Computed values

When Zr3N4 (I-43d) is calculated with PET-MAD-S 1.6 (machine-learned potential), the cell volume per atom is 15.8 Å3/atom. When PdCuSnBi (P3m1) is calculated with r2SCAN, the cell volume per atom is 20.8 Å3/atom. We ran PBE on Al4P3As (R3m, #160) and found that its cell volume per atom is 21.5 Å3/atom. Experimentally, Sb (P63/mmc) has a volume of 25.11 Å³/atom (diffraction). When Sb (P63/mmc, #194) is calculated with PBE+D3(BJ), the cell volume per atom is 26.0 Å3/atom.